Calculated properties

HfSnWGeO8 (Imm2); vdW-DF-cx; volume: 12.3 Å³/atom
CoC2N2S2 (C2/m); rVV10; volume: 15.3 Å³/atom; vs experiment: volume = 16.55 Å³/atom (2 K, diffraction)
Pb2GeSi3C3Sn3 (Cm); SevenNet-0 (machine-learned potential); volume: 22.5 Å³/atom
yttrium cobalt boride YCo2B2 (I4/mmm); DFT (PBE); volume: 11.8 Å³/atom; vs experiment: volume = 11.84 Å³/atom (diffraction)
Cs2LiInCl6 (P4/mmm); DFT (PBEsol); volume: 28.0 Å³/atom; vs experiment: Cs2LiInCl6 (R-3m): volume = 28.02 Å³/atom (diffraction)
vanadium cobalt nickel silicide V2CoNiSi8 (C2/m); DFT (PBE); volume: 14.1 Å³/atom
Hg2STe (P3m1); MACE-MPA-0 (machine-learned potential); volume: 32.2 Å³/atom
Fe-Co-Pd compound Fe2CoPd (P4/mmm); EAM (force field); volume: 12.4 Å³/atom
4H-Cu (P6_3/mmc); EAM (force field); volume: 11.8 Å³/atom; vs experiment: Cu (Fm-3m): volume = 11.60 Å³/atom (diffraction)
gallium aluminum nitride Ga5AlN6 (P31m); PET-OMAD-S (machine-learned potential); volume: 11.2 Å³/atom
orthorhombic CdP2; r2SCAN meta-GGA; volume: 23.3 Å³/atom; vs experiment: volume = 23.07 Å³/atom (diffraction)
Sn3Ge2Si (P3m1); DFT (PBE); volume: 29.7 Å³/atom
lithium silver fluoride Li3AgF4 (Im-3m); DFT (PBE); volume: 10.8 Å³/atom
In4GaBAl2Sb8 (Cm); DFT (PBE); volume: 31.6 Å³/atom
tungsten molybdenum nitride WMoN2 (Imm2); PET-OMAD-S (machine-learned potential); volume: 10.0 Å³/atom
Si2Ge (Pm); GFN1-xTB (tight binding); volume: 21.7 Å³/atom